- Au2Cu3 [R-3m, no. 166]: GGA-PBEsol volume 14.6 Å³ per atom
- Hf2TaSe3Te3 [Cm, no. 8]: r2SCAN+D3(BJ) volume 27.1 Å³ per atom
- Zr3TiAu4In8 [I4/mmm, no. 139]: SevenNet-0 (machine-learned potential) volume 21.0 Å³ per atom
- hcp aluminium [P63/mmc, no. 194]: EAM (force field) volume 17.0 Å³ per atom [expt.: Al (Fm-3m): volume = 16.41 Å³/atom (diffraction)]
- Ca2IrRhAl [Imm2, no. 44]: GGA-PBEsol volume 20.0 Å³ per atom
- In5AlAs2P2Sb2 [Pm]: SG4 volume 28.3 Å³ per atom
- Ga12TeSe5S4 [P2/m]: MACE-MPA-0 (machine-learned potential) volume 21.6 Å³ per atom
- Au4SnGeSb2 [Imma, no. 74]: HSE volume 22.1 Å³ per atom